First-principles data

C12H5N18 (P-1, triclinic) was studied in r2SCAN+rVV10, where its average volume per atom equals 9 Å^3/atom.

the bismuth manganese oxide BiMn2O6 (P-31m, trigonal) was studied in DFT-r2SCAN, where its average volume per atom equals 11 Å^3/atom.

Within r2SCAN+rVV10, the scandium indium chloride ScIn2Cl5 (Pnma, orthorhombic) is found to have an average volume per atom of 27 Å^3/atom.

GaSn2Bi intermetallic (R3m, rhombohedral) was studied in r2SCAN+rVV10, where its average volume per atom equals 33 Å^3/atom.

Within DFT-r2SCAN, the lithium titanium oxide Li8TiO6 (P6_3cm, hexagonal) is found to have an average volume per atom of 9 Å^3/atom.

Within DFT-r2SCAN, the zirconium zinc boride Zr3ZnB (Cmcm, orthorhombic) is found to have an average volume per atom of 19 Å^3/atom.

Ti4CN3 (Pm-3m, cubic) was studied in DFT-r2SCAN, where its average volume per atom equals 10 Å^3/atom.

GaOF (P4_12_12, tetragonal) was studied in DFT-r2SCAN, where its average volume per atom equals 11 Å^3/atom.

the rubidium palladium fluoride Rb3Pd4F12 (Im-3m, cubic) was studied in DFT-r2SCAN, where its average volume per atom equals 16 Å^3/atom.

NbRu5 (Cmmm) was studied in DFT-r2SCAN, where its average volume per atom equals 14 Å^3/atom.

Within r2SCAN+rVV10, chalcopyrite magnesium silicon phosphide (I-42d, tetragonal) is found to have an average volume per atom of 21 Å^3/atom. When it is measured, the volume is 20.65 Å³/atom (diffraction).

Within DFT-r2SCAN, RbKCO3 (C2/c, monoclinic) is found to have an average volume per atom of 16 Å^3/atom.

Within r2SCAN+rVV10, the silver copper aluminum telluride AgCuAl2Te4 (I-4, tetragonal) is found to have an average volume per atom of 29 Å^3/atom.

Within DFT-r2SCAN, GdSeF (P4/nmm, tetragonal) is found to have an average volume per atom of 18 Å^3/atom.

La2PbHO (I-4m2, tetragonal) was studied in r2SCAN+rVV10, where its average volume per atom equals 22 Å^3/atom.

SrSb4O11 (P6_322, hexagonal) was studied in DFT-r2SCAN, where its average volume per atom equals 13 Å^3/atom.

ScInTe3 (Cmc21) was studied in DFT-HSE06, where its average volume per atom equals 35 Å^3/atom.

the barium niobium oxide Ba3NbO6 (P1, triclinic) was studied in r2SCAN+rVV10, where its average volume per atom equals 17 Å^3/atom.

CuAl5 intermetallic (Cmcm, orthorhombic) was studied in DFT-r2SCAN, where its average volume per atom equals 16 Å^3/atom.

Within HSE06+D3, stannite-type CuZn2InS4 is found to have an average volume per atom of 20 Å^3/atom.

Within DFT-r2SCAN, dolomite-type SrMg(CO3)2 is found to have an average volume per atom of 11 Å^3/atom.

Within r2SCAN+rVV10, LiPt (P-6m2) is found to have an average volume per atom of 13 Å^3/atom. When LiPt (P-6m2) is measured, the volume is 13.62 Å³/atom (diffraction).

Hg2TeO4 (C2/c, monoclinic) was studied in r2SCAN+rVV10, where its average volume per atom equals 17 Å^3/atom.

Ce2PtGa intermetallic (Amm2, orthorhombic) was studied in DFT-r2SCAN, where its average volume per atom equals 25 Å^3/atom.

Li3Ag intermetallic (Pmmn, orthorhombic) was studied in DFT-r2SCAN, where its average volume per atom equals 17 Å^3/atom.

rock-salt BaTe (Fm-3m) was studied in r2SCAN+rVV10, where its average volume per atom equals 43 Å^3/atom. In the lab, it shows a volume of 42.62 Å³/atom (diffraction).

Within r2SCAN+D4, the mercury iodide Hg3I2 (Fdd2, orthorhombic) is found to have an average volume per atom of 38 Å^3/atom.

Within r2SCAN+rVV10, PaSb2 (P4/nmm) is found to have an average volume per atom of 27 Å^3/atom.

the niobium rhodium phosphide NbRhP (Pnma, orthorhombic) was studied in r2SCAN+rVV10, where its average volume per atom equals 14 Å^3/atom.

Within DFT-r2SCAN, Cu2InAlSe2S2 (C2, monoclinic) is found to have an average volume per atom of 21 Å^3/atom.

the silver magnesium gallium telluride AgMg2GaTe4 (Pmn2_1, orthorhombic) was studied in r2SCAN+rVV10, where its average volume per atom equals 32 Å^3/atom.

PtSbP (Pbca, orthorhombic) was studied in HSE06+D3, where its average volume per atom equals 18 Å^3/atom.